When the scandium gallium antimonide ScGaSb2 (P3m1, trigonal) is calculated with PBEsol (remark: doubtful), the average high-frequency dielectric constant is 15.96 and the directionally averaged long-wavelength refractive index is 3.995.

We ran MACE-MPA-0+D3(BJ) (machine-learned potential) on the aluminum copper indium oxide AlCu2InO4 (P-3m1, trigonal) and found that its frequency of the lowest Γ-point optical mode (negative values denote imaginary frequencies) is 44.00 1/cm.

We ran LDA on ordered Hf0.125Ti0.875Si (Pmmm, orthorhombic) and found that its density of electronic states g(E) within roughly 0.4 eV on either side of the Fermi level is 0.574 states/eV per atom.

We ran LDA on Ga2PAs (Pmn21) and found that its mass per unit volume is 4.895 g/cm3, its average distance from each atom to its closest neighbor is 2.356 Å, its unit-cell edge length a is 3.894 Å, its cell parameter along the b axis is 7.789 Å, its c lattice constant is 5.488 Å and its mean distance between the gallium site and the 4 closest atoms is 2.383 Å.

When C3 Si1 (P3m1, trigonal) ([0001]–[1-100] shear strain: +1.2%) is calculated with GW (G0W0@PBE), the calculated minimum vertical band gap is 4.537 eV.

When D022 VPd3 (I4/mmm) is calculated with PBEsol, the magnetic moment per atom is 0.08 μB per atom.

When ordered MoS1.5Se0.5 (P3m1, trigonal) is calculated with LDA, the calculated E_gap is 0.69 eV. As measured, MoS1.5Se0.5 (alloy, P63/mmc) has an optical gap of 1.79 eV (1 layer, photoluminescence).

When the hafnium zirconium titanium nitride Hf2Zr2TiN5 (Immm, orthorhombic) is calculated with PBEsol, the longest Ti–neighbour distance in the first coordination sphere is 2.238 Å.

We ran PBEsol on ScGa2AlO6 (R3) and found that its frequency of the lowest Γ-point optical mode (negative values denote imaginary frequencies) is 184.7 1/cm.

We ran PBE+U on the cesium manganese tin oxide CsMnSnO4 (Pna21, orthorhombic) and found that its unit-cell edge length a is 9.297 Å, its cell parameter along the b axis is 10.52 Å and its c lattice constant is 5.949 Å.

When bcc Fe (Im-3m) is calculated with PBEsol, the magnetic moment per atom is 2.19 μB per atom. In experiments on Fe (Im-3m), the saturation moment per atom is 2.2 μB (bcc).

We ran r2SCAN on Mg2 O6 Si1 Ti1 (R3, rhombohedral) (remark: doubtful: it includes the strain energy of another functional's geometry) and found that its ΔE_f is -3.12 eV/atom.

We ran PET-OMat-S (machine-learned potential) on ordered Zr0.5Ti0.5N (C2/m, monoclinic) (C2/m-ordered) and found that its volume is 10.9 A^3/atom.

When Li2AgSbBr6 (Fm-3m) is calculated with PBEsol, the electron band mass is 0.26 mₑ.

When the yttrium aluminum gallium nitride Y2AlGaN4 (Pm, monoclinic) is calculated with PBE, the volume is 14.8 A^3/atom.

We ran r2SCAN+D3(BJ) on Re1 S1 Te3 V1 (P3m1, trigonal) (at a pressure of 2 GPa) and found that its volumetric strain is -5.017 %.

We ran LDA on Cd2CuTi (P4/mmm) (at 16 GPa) and found that its density of electronic states g(E) within roughly 0.2 eV on either side of the Fermi level is 1.126 states/eV per atom and its average Fermi velocity is 3.053 10⁵ m/s.

We ran HSE06 on ordered Hg0.375Zn0.625Se (Pm, monoclinic) (biaxially strained by +2% in the (001) plane) and found that its calculated minimum vertical band gap is 0.879 eV.

When wurtzite CuCl (+1.6% [1-100] uniaxial strain, lateral dimensions fixed) is calculated with PBE, the hole effective mass m_h* harmonically averaged over directions is 0.893 mₑ, the energy difference ΔE with respect to the unstrained lattice is 0.962 meV/atom and the axial stress under uniaxial loading (tensile positive) is 0.966 GPa. Experiment gives unstrained CuCl (F-43m) a hole mass of 2 m_e.

When Al2TeSe (R3m) is calculated with rSCAN, the electron band mass is 0.39 mₑ.

We ran PET-MAD-S 1.6 (machine-learned potential) on PtPdTe4 (P2/m) and found that its volume is 25.8 A^3/atom.

We ran HSE06@PBE on the strontium zirconium nitride SrZrN2 (R-3m, rhombohedral) and found that its calculated E_gap is 1.32 eV.

When the barium calcium zirconium oxide BaCaZr2O6 (Imm2, orthorhombic) is calculated with PBE, the volume is 14.3 A^3/atom.

When the strontium tin oxide SrSnO3 (Cmcm, orthorhombic) is calculated with rigid-ion Morse (force field), the volume is 13.3 A^3/atom. When SrSnO3 (Pnma) is measured, the volume is 13.07 Å³/atom (diffraction).